In experiments on UCuP2 (I4/mmm), the net moment is 0.245 μB/atom (by magnetic measurements, on a single crystal). UCuP2 (I4/mmm) (ε_biax = +3% in the (001) plane) was studied in AM05, where its net spin moment equals 0.36 μB/atom.